{"compound": "LaScAg2Cd2P4", "space_group": "P3m1", "method": "DFT-PBEsol", "volume [Å³/atom]": 20.2}
{"compound": "La2NiSb", "space_group": "Pnma", "system": "uniaxial strain ε = -2% along [001]", "method": "PET-OMat-S (machine-learned potential)", "energy relative to the unstrained cell [meV/atom]": 1.623, "uniaxial stress, positive in tension [GPa]": -0.955}
{"compound": "ordered LaIr2Ge0.5Si1.5", "space_group": "P-4m2", "method": "DFT (LDA)", "remark": "doubtful", "density of states within about 0.2 eV of the Fermi level [states/eV per atom]": 0.567}
{"compound": "PtSiS", "space_group": "Pca2_1", "method": "MS-B86bl", "electron effective mass [m_e]": 0.29}
{"compound": "β-lead monoxide", "space_group": "Pbcm", "system": "+2.4% biaxial strain parallel to (100)", "method": "rev-vdW-DF2", "hole mass (harmonic mean over directions) [m_e]": 2.214, "energy relative to the unstrained cell [meV/atom]": 5.424, "mean in-plane stress, positive in tension [GPa]": 1.941}
{"compound": "Ga5N2P2As", "space_group": "Imm2", "method": "DFT-PBEsol", "electron effective mass [m_e]": 0.07}
{"compound": "SrAuAs", "space_group": "P-6m2", "system": "+2.4% biaxial strain parallel to (0001)", "method": "DFT-PBEsol", "density of states within about 0.2 eV of the Fermi level [states/eV per atom]": 0.206, "mean Fermi velocity [10⁵ m/s]": 3.743, "energy relative to the unstrained cell [meV/atom]": 15.74, "mean in-plane stress, positive in tension [GPa]": 4.170}
{"compound": "Gd4PtHg2Ga", "space_group": "Pmmm", "system": "uniaxial strain ε = -1.5% along [010]", "method": "DFT-PBEsol", "longest distance from Gd to its first shell of neighbours [Å]": 3.619, "mean transverse strain [%]": 0.560}
{"compound": "SrPtGe3", "space_group": "I4mm", "system": "-3% biaxial strain parallel to (001)", "method": "DFT-r2SCAN", "volume [Å³/atom]": 20.0}
{"compound": "VRh3", "space_group": "Pm-3m", "method": "DFT-HSE06", "density of states within about 0.2 eV of the Fermi level [states/eV per atom]": 0.384, "mean Fermi velocity [10⁵ m/s]": 6.510, "shear modulus (Hill average) [GPa]": 184.5, "Young's modulus (Hill average) [GPa]": 458.0, "elastic constant C11 [GPa]": 475.7, "elastic constant C12 [GPa]": 205.0}
{"compound": "ZrTiO4", "space_group": "P-421m", "system": "-1% uniaxial strain along [001]", "method": "evGW0@r2SCAN", "computed band gap [eV]": 4.36, "observed": "unstrained ZrTiO4 (alloy, Pbcn): band gap = 3.65 eV (diffuse reflectance at room temperature)"}
{"compound": "Mg2NiGaO6", "space_group": "R3", "method": "DFT-HSE06", "largest spin moment on one atom [μB]": 0.279}
{"compound": "K2TeI2Br2", "space_group": "Pmmn", "method": "DFT-r2SCAN", "energy relative to the Fmmm order [meV/atom]": 5.999}
{"compound": "Ti2NbCo4Ge4", "space_group": "Immm", "system": "+0.75% biaxial strain parallel to (010)", "method": "DFT-PBEsol", "density of states within about 0.4 eV of the Fermi level [states/eV per atom]": 0.765, "energy relative to the unstrained cell [meV/atom]": 1.584, "mean in-plane stress, positive in tension [GPa]": 2.484}
{"compound": "Pd4InSn2Sb", "space_group": "Pmm2", "method": "PBEsol+DMFT", "largest lasting moment of a d shell in the paramagnet [μB]": 0.017, "largest instantaneous moment of a d shell [μB]": 0.698, "mass enhancement of the quasiparticles": 1.006}
{"compound": "Ge2TiSiO8", "space_group": "Pmmm", "method": "MACE-MPA-0+D3(BJ) (machine-learned potential)", "volume [Å³/atom]": 9.3}
{"compound": "AuBSe2", "space_group": "I-42d", "method": "DFT-PBEsol", "electron effective mass [m_e]": 0.08}
{"compound": "NbAuAl", "space_group": "P63/mmc", "method": "DFT-PBEsol", "volume [Å³/atom]": 16.4}
{"compound": "Sr2SiCN4", "space_group": "C2/m", "system": "-2.4% biaxial strain parallel to (001)", "method": "DFT-PBEsol", "static dielectric constant": 8.1}
{"compound": "Fe2InSe2", "space_group": "I4/mmm", "method": "WC", "remark": "doubtful: it includes the strain energy of another functional's geometry", "formation energy [eV/atom]": -0.16}
{"compound": "CuAg3V4O12", "space_group": "Immm", "system": "+1.5% biaxial strain in the (001) plane", "method": "CHGNet 0.3.0 (machine-learned potential)", "volume [Å³/atom]": 10.7}
{"compound": "Sr2AlBiO6", "space_group": "I4/m", "method": "SevenNet-0 (machine-learned potential)", "formation energy [eV/atom]": -2.27}
{"compound": "ordered Mo0.5W0.5Co2Ni", "space_group": "Cmmm", "system": "+1.2% biaxial strain parallel to (010)", "method": "DFT-r2SCAN", "lattice constant a [Å]": 5.164, "lattice constant b [Å]": 6.899, "lattice constant c [Å]": 5.165, "density [g/cm³]": 11.42, "mean distance to the nearest neighbour [Å]": 2.512, "shortest distance from Mo to its first shell of neighbours [Å]": 2.511}
{"compound": "Zr2Ta3Cr", "space_group": "R-3m", "method": "rVV10", "density of states within about 0.2 eV of the Fermi level [states/eV per atom]": 1.522}
{"compound": "C24H56BiI9N4", "space_group": "P-1", "system": "uniaxial strain ε = +3% along [010]", "method": "DFT-HSE06", "remark": "doubtful: the cell may not be fully relaxed", "uniaxial stress, positive in tension [GPa]": 0.103}
{"compound": "C18H14O2Se2", "space_group": "P-1", "system": "ε_biax = +3% in the (001) plane, all other strains zero", "method": "r2SCAN+D4", "remark": "doubtful", "hole mass (harmonic mean over directions) [m_e]": 1.450}
{"compound": "PbGeSeO6", "space_group": "P312", "system": "uniaxial strain ε = -0.75% along [0001]", "method": "DFT-r2SCAN", "energy relative to the unstrained cell [meV/atom]": 0.333, "uniaxial stress, positive in tension [GPa]": -0.967}
{"compound": "K6OSe2", "space_group": "P-3m1", "method": "DFT-r2SCAN", "formation energy [eV/atom]": -1.25}
{"compound": "Hf2FeNi9", "space_group": "P4/mmm", "method": "DFT-PBEsol", "volume [Å³/atom]": 11.9}
{"compound": "OsSb6O12", "space_group": "R-3", "method": "r2SCAN+D3(BJ)", "formation energy [eV/atom]": -1.33}
{"compound": "LaLiCdAs2", "space_group": "P3m1", "system": "-0.75% biaxial strain in the (0001) plane", "method": "DFT-r2SCAN", "computed smallest direct gap [eV]": 1.415}
{"compound": "TiCr2Pd9", "space_group": "P4/mmm", "method": "DFT-PBEsol", "volume [Å³/atom]": 14.3}